When a two-dimensional crystal of AuBr is calculated with PBE0@PBE, the computed E<sub>g</sub> (direct) is 3.815 eV.
When gamma-Co<sub>2</sub>SiO<sub>4</sub> (+3% biaxial strain in the (001) plane, other dimensions held) is calculated with DFT (PBE), the computed E<sub>g</sub> is 0.0 eV.
When La2LuInO6 (space group R3) is calculated with DFT (PBE), the CBM effective mass is 0.47 mₑ.
When rhombohedral Li<sub>2</sub>PtOsO<sub>6</sub> (space group R-3) (-3% biaxial strain in the (0001) plane) is calculated with DFT (PBE) (remark: doubtful), the total energy per atom referenced to zero strain is 13.68 meV per atom.
We ran HSE06@PBE on trigonal InGa<sub>3</sub>Se<sub>3</sub>S (space group P3m1) (+1.2% biaxial strain in the (0001) plane) and found that its computed E<sub>g</sub> is 1.2 eV.
When CrRuB (space group Pmma) is calculated with DFT (PBE), the V/N is 10 A^3/atom.
When hexagonal LaPd<sub>5</sub> (space group P6/mmm) (+1.5% biaxial strain in the (0001) plane) is calculated with DFT (PBEsol), the density of states N(E) averaged over approximately E<sub>F</sub> ± 0.2 eV is 0.864 states/eV per atom.
When a two-dimensional crystal of SnSTe (+1% biaxial strain in its plane) is calculated with SevenNet-0 (machine-learned potential), the total energy per atom referenced to zero strain is 0.654 meV per atom and the average in-plane stress (tensile positive) is 0.873 N/m.
When monoclinic InAl<sub>5</sub> (space group C2/m) (+4.5% uniaxial strain along [001]) is calculated with SevenNet-l3i5 (machine-learned potential), the V/N is 18 A^3/atom.
When hexagonal ZnGeN<sub>2</sub> (space group P-6m2) is calculated with PBE+D3(BJ), the a is 3.298 Å, the density is 5.436 g cm⁻³, the average distance from each atom to its closest neighbor is 1.904 Å, the d<sub>min</sub>(Ge–first shell) is 1.904 Å and the d<sub>max</sub> from Ge to its first coordination shell is 1.904 Å.
We ran DFT (PBE) on 3C-SiC (+3% shear strain between [001] and [110]) and found that its computed E<sub>g</sub> (direct) is 4.316 eV. Experiment gives unstrained SiC (3C, F-43m) a smallest direct gap of 6.0 eV (298 K).
We ran revPBE on Ba2RuTaO6 (space group P4/mmm) and found that its density of states N(E) averaged over approximately E<sub>F</sub> ± 0.2 eV is 0.292 states/eV per atom, its spin polarization near E<sub>F</sub> is -37.56 % and its max. atomic spin moment m<sub>s</sub> is 0.587 Bohr magnetons.
When monoclinic SbAsF<sub>6</sub> (space group Pm) (+5.4% shear strain between [100] and [010]) is calculated with HSE06+D3(BJ), the computed E<sub>g</sub> is 6.0 eV.
When L10 PdFe is calculated with CHGNet 0.3.0 (machine-learned potential) (remark: doubtful: it relaxed to a cell whose proportions differ from the given one's by over 8%; without LO-TO splitting), the top zone-centre optical mode is 149 cm-1.
We ran DFT (PBE) on trigonal In<sub>2</sub>AlPAs<sub>2</sub> (space group P3m1) and found that its computed E<sub>g</sub> is 0.3 eV.
We ran HSE06@PBE on rhombohedral InP (space group R-3m) (at 12 GPa) and found that its computed E<sub>g</sub> is 0.9 eV. When InP (F-43m) at ambient pressure is measured, the band gap is 1.29 eV (298 K).
When monoclinic NaAgAl<sub>2</sub>S<sub>4</sub> (space group C2/m) (at 1 GPa) is calculated with DFT (PBE) (remark: doubtful), the directional harmonic mean hole mass ⟨1/m<sub>h</sub>*⟩⁻¹ is 0.655 mₑ.
We ran DFT (PBE) on tetragonal Sr<sub>2</sub>RhO<sub>4</sub> (space group I4/mmm) (at 6 GPa) and found that its a is 3.872 Å, its unit-cell parameter c is 12.55 Å, its density is 6.038 g cm⁻³ and its average distance from each atom to its closest neighbor is 2.099 Å. Measurements on Sr2RhO4 (K2MgF4 type, I4/mmm) at ambient pressure find a = 3.85, c = 12.9 Å.
We ran r2SCAN+rVV10 on orthorhombic Pt<sub>3</sub>Cd<sub>3</sub>Ga<sub>2</sub> (space group Pmm2) (+0.8% uniaxial strain along [001]) and found that its density of states N(E) averaged over approximately E<sub>F</sub> ± 0.2 eV is 0.308 states/eV per atom.
We ran DFT (r2SCAN) on orthorhombic HfWO<sub>5</sub> (space group Pmn2<sub>1</sub>) (-1% uniaxial strain along [001]) and found that its a is 3.851 Å, its lattice parameter b is 3.934 Å, its unit-cell parameter c is 13.07 Å, its density is 7.415 g cm⁻³, its average distance from each atom to its closest neighbor is 1.886 Å and its d<sub>min</sub>(W–first shell) is 1.762 Å.
When trigonal EuCuAlF<sub>6</sub> (space group P-31c) is calculated with PBE+U, the max. atomic spin moment m<sub>s</sub> is 6.740 Bohr magnetons.
When Sr2PbSnO6 (space group C2/m) (+4.5% biaxial strain in the (001) plane) is calculated with HSE06@PBE, the computed E<sub>g</sub> is 1.4 eV.
We ran DFT (PBE) on monoclinic TaVSe<sub>5</sub> (space group Pm) (at 1 GPa) and found that its density is 6.030 g cm⁻³, its average distance from each atom to its closest neighbor is 2.438 Å, its d<sub>min</sub>(V–first shell) is 2.370 Å, its d<sub>max</sub> from V to its first coordination shell is 2.915 Å and its relative volume change is -8.441 %.
When hexagonal SrMnO<sub>3</sub> (space group P6<sub>3</sub>/mmc) is calculated with DFT (r2SCAN) (remark: without LO-TO splitting), the top zone-centre optical mode is 713 cm-1. Measurements on SrMnO3 (Pm-3m) find a highest zone-centre phonon of 508 cm⁻¹ (polycrystal, 95.8% dense, 80 K, Raman).